Computed values

TiSnSe4 (I-4m2)
functional: PBE
formation energy: -0.51 eV/atom

AgCrSSe (R3m, rhombohedral)
functional: PBE
formation energy: -0.42 eV/atom

Cu2GaVSe4 (I-4, tetragonal)
functional: r2SCAN
remark: doubtful: it includes the strain energy of another functional's geometry
formation energy: -0.58 eV/atom

Ba2SrTi3O9 (P3m1, trigonal)
functional: MACE-MPA-0 (machine-learned potential)
formation energy: -3.25 eV/atom

LaNiAg (P-62m, hexagonal)
functional: PBEsol
remark: doubtful: it includes the strain energy of another functional's geometry
formation energy: -0.23 eV/atom

LiMn11O17 (R3m, rhombohedral)
functional: PBE+U
formation energy: -1.93 eV/atom

PbCdS2 (P-6m2, hexagonal)
functional: LDA
remark: doubtful: it includes the strain energy of another functional's geometry
formation energy: -0.33 eV/atom

AgSn (R-3m, rhombohedral)
functional: r2SCAN+D3(BJ)
remark: doubtful: it includes the strain energy of another functional's geometry
formation energy: 0.11 eV/atom

beta-NaS
functional: PET-OMAD-S (machine-learned potential)
formation energy: -0.85 eV/atom
experiment: formation enthalpy -398 kJ/mol for Na2S2 (powder, 298.15 K, experimental value quoted from the National Bureau of Standards tables)

HgZnSTe (P3m1)
functional: vdW-DF
remark: doubtful: it includes the strain energy of another functional's geometry
formation energy: -0.26 eV/atom

Ba2GdWO6 (I4/mmm, tetragonal)
functional: PBE+U
formation energy: -3.12 eV/atom

CoAl2CrO6 (R3, rhombohedral)
functional: PBE+U
formation energy: -2.61 eV/atom

Cs2RbBiF6 (Fm-3m)
functional: PBE
formation energy: -2.64 eV/atom

La2CdS4 (Fd-3m)
functional: MACE-MPA-0 (machine-learned potential)
formation energy: -1.66 eV/atom

YSc3AlInN6 (Pmm2, orthorhombic)
functional: SevenNet-l3i5 (machine-learned potential)
formation energy: -1.29 eV/atom

Zn2HfSiO6 (R3, rhombohedral)
functional: SevenNet-l3i5 (machine-learned potential)
formation energy: -2.31 eV/atom

Sn3GeO8 (P2, monoclinic)
functional: PBEsol
formation energy: -1.74 eV/atom

LuMn6Sn4Ge2 (P6/mmm, hexagonal)
functional: SCAN
remark: doubtful: it includes the strain energy of another functional's geometry
formation energy: -0.24 eV/atom

Y3Mn2Bi3O14 (R-3m, rhombohedral)
functional: PBE+U
formation energy: -2.38 eV/atom

MgZnS2 (P4/mmm)
functional: PBEsol
formation energy: -1.02 eV/atom

Hf3TiN4 (Imm2, orthorhombic)
functional: rVV10
remark: doubtful: it includes the strain energy of another functional's geometry
formation energy: -1.70 eV/atom

Fe2Ni (P-3m1)
functional: PW91
formation energy: 0.03 eV/atom

FeSi-type RuSi
functional: AM05
formation energy: -0.74 eV/atom
experiment: RuSi (phase not stated): formation enthalpy -67 kJ/mol, or -0.347 eV/atom (298 K)

In2S3 (R-3c, rhombohedral)
functional: PBEsol+D3
remark: doubtful: it includes the strain energy of another functional's geometry
formation energy: -0.74 eV/atom
experiment: In2S3 (I41/amd): formation enthalpy -0.7371 eV/atom (298 K)